Sr₂SnHfO₆ [P4/mmm] was studied in MACE-MPA-0 (machine-learned potential), where its enthalpy of formation equals -2.93 eV per atom.

Within GGA-PBE, cubic perovskite BaMoO₃ [Pm-3m] is found to have a lowest optical phonon frequency at Γ (imaginary shown as negative) of 131.7 cm-1.

Within GGA-PBE, CoAl [P-6m2] is found to have a mass density of 5.802 g/cm3, an average nearest-neighbor distance of 2.467 Å, an a of 2.737 Å, a cell parameter along the c axis of 3.790 Å and a mean distance between the aluminum site and the 12 closest atoms of 2.602 Å. In the lab, CoAl (Pm-3m) shows a density of 6.07 g/cm³ (pycnometric).

Within GGA-PBE, Ba₂Fe₄P₃As [Amm2] is found to have an enthalpy of formation of -0.77 eV per atom.

Within rigid-ion Morse (force field), orthorhombic perovskite calcium titanium oxide (+1% [001] uniaxial strain) is found to have a volume of 11.3 Å³ per atom. In the lab, unstrained CaTiO3 (Pnma) shows a volume of 11.17 Å³/atom (298 K, diffraction).

θ-CuGa₂ [P4/mmm] (biaxially strained by -2.25% in the (001) plane, cell otherwise fixed) was studied in r2SCAN meta-GGA (remark: without LO-TO splitting), where its top zone-centre optical mode equals 262 cm-1.

La₂Ti₂O₅Te [P4/mmm] was studied in GGA-PBE, where its electronic DOS in a window of about ±0.2 eV centered on the Fermi energy equals 0.424 states/eV per atom.

Within r2SCAN+rVV10, TiMo₂CN₂ [P-3m1] is found to have an electronic DOS in a window of about ±0.2 eV centered on the Fermi energy of 0.464 states/eV per atom.